| formula | symmetry | case | theory | result | expt. |
|---|---|---|---|---|---|
| Cd3BeS2Te2 | Pm | - | MACE-MPA-0 (machine-learned potential) | ΔH_f -0.5 eV/atom | - |
| TiNb3Co7Cu | R3m | - | PBEsol | ΔH_f -0.2 eV/atom | - |
| TiIrGe | Pnma | - | MACE-MPA-0 (machine-learned potential) | G_Hill 53.83 GPa; Hill-averaged Young's modulus 147.4 GPa; Poisson's ratio (Hill) 0.369; longitudinal sound velocity v_l (polycrystalline) 4.814 km/s; transverse acoustic velocity v_T in polycrystalline form 2.195 km/s; θ_D from the mean sound velocity 295.5 K | Debye temperature 399 K (polycrystal, calorimetric, T^3 term of low-temperature specific heat) |
| K2CdSnCl6 | R3 | - | r2SCAN | electron effective mass m* 0.47 m₀ | - |
| HfZr2Pd4As4 | Pm | +2.25% axial strain in the [001] direction | HSE06 | calculated band gap E_g 0.0 eV | - |
| Fe9Co2Ni | P4/mmm | - | HSE06 | mean atomic volume 12 Å³/atom | - |
| NiV2S6 | C2/m | - | r²SCAN+D3(BJ) | crystal density 3.923 g/cm3; mean NN distance 2.271 angstrom; a-axis lattice constant 12.46 angstrom; unit-cell edge length b 3.230 angstrom; c 7.715 angstrom; ∠(a, c) of the conventional cell 105.7 deg | - |
| Fe3Ni | P2/m | +2% uniaxial strain along [100] | PBEsol | a-axis lattice constant 2.471 angstrom; unit-cell edge length b 3.956 angstrom; c 4.632 angstrom; crystal density 8.427 g/cm3; mean NN distance 2.414 angstrom; smallest first-neighbour distance of nickel 2.425 angstrom | - |